## ferroelectric LiNbO₃(11-20) (space group R3c, rhombohedral), 10.4 Å slab
HSE06@PBE results
ionization potential (IP): 7.86 eV

## GaS (gallium sulfide), 2D sheet
HSE06@PBE results
ionization potential (IP): 6.80 eV

## ferruccite (NaBF₄) (space group Cmcm, orthorhombic), (001) slab, 10.4 Å slab
r2SCAN results
ionization potential (IP): 9.77 eV

## SnGeSe2 (space group Pmc21), sheet, 1 layer
SCAN results
remark: doubtful
ionization potential (IP): 4.90 eV

## ordered GeS₀.₅Se₀.₅ (space group Pmc2₁, orthorhombic), 2D sheet, 2 layers thick
PBE0@PBE results
remark: doubtful
ionization potential (IP): 5.37 eV
measured: GeS0.5Se0.5 (alloy, Pnma): ionisation energy 5.6 eV (XPS)

## high-temperature clinoenstatite (MgSiO₃) (space group C2/c, monoclinic), (001) slab, 5.0 Å slab
PBE results
ionization potential (IP): 5.75 eV

## zinc-blende InSb(110), 4.7 Å slab
PBE results
ionization potential (IP): 4.80 eV
measured: ionisation energy 4.84 eV (single crystal, (110) face, 1x1 surface)

## PbSe (lead selenide), (001) thin film, approximately 9 Å thick
PBEsol results
ionization potential (IP): 4.45 eV

## tetragonal LiInO₂(100), 6.5 Å slab
PBEsol results
ionization potential (IP): 5.50 eV

## rutile TiO₂(001), 7.4 Å slab
LDA results
ionization potential (IP): 6.00 eV
measured: ionisation energy 7.36 eV (single crystal, (001) face, photoelectron spectroscopy)

## intermetallic MgSnBi₂(11-20) (space group R3m, rhombohedral), 9.7 Å slab
PBE results
ionization potential (IP): 4.38 eV

## In₂AlP₃ (indium aluminum phosphide) (space group Cc, monoclinic), (010) slab, 10.5 Å slab
LDA results
ionization potential (IP): 5.49 eV

## GeSb2Se4, sheet
vdW-DF-C09 results
remark: doubtful
ionization potential (IP): 4.93 eV

## La₃LuO₆ (lanthanum lutetium oxide) (space group Cm, monoclinic), (010) slab, 3.8 Å slab
r2SCAN+D3(BJ) results
ionization potential (IP): 4.33 eV

## ordered MoSe₁.₄Te₀.₆ (space group Cm, monoclinic), 2D sheet, 1-layer-thick film
rev-vdW-DF2 results
remark: doubtful
ionization potential (IP): 5.53 eV

## ordered Cd₀.₅Zn₀.₅S(11-20) (space group R3m, rhombohedral), 5.9 Å slab
PBEsol results
ionization potential (IP): 6.09 eV

## BaLaGaO₄ (barium lanthanum gallium oxide) (space group I4mm, tetragonal), (100) slab, 6.0 Å slab
PBE results
ionization potential (IP): 3.93 eV

## Ga₃P₂As(11-20) (space group P3m1, trigonal), 5.8 Å slab
PBEsol results
ionization potential (IP): 5.26 eV

## InGaAlSb₃ (indium gallium aluminum antimonide) (space group P3m1, trigonal), (11-20) slab, 4.4 Å slab
HSE06 results
ionization potential (IP): 5.34 eV

## ordered Ga₀.₅Al₀.₅N(110) (space group P4/mmm, tetragonal), 6.2 Å slab
rSCAN results
ionization potential (IP): 4.47 eV

## GaInSb2 (space group P3m1), (11-20) surface, 4.4 Å film
LDA results
ionization potential (IP): 5.25 eV

## ordered Hf₀.₅Ti₀.₅O₂(001) (space group P2₁, monoclinic), 5.1 Å slab
PBEsol results
ionization potential (IP): 4.77 eV

## ZrSSe, 2D sheet
r2SCAN results
ionization potential (IP): 6.24 eV

## tungstenite (WS₂) (space group P6₃/mmc, hexagonal), 2D sheet, 2 layers thick
rev-vdW-DF2 results
ionization potential (IP): 5.55 eV
measured: WS2 (R3m): ionisation energy 5.74 eV (film, 1 layer)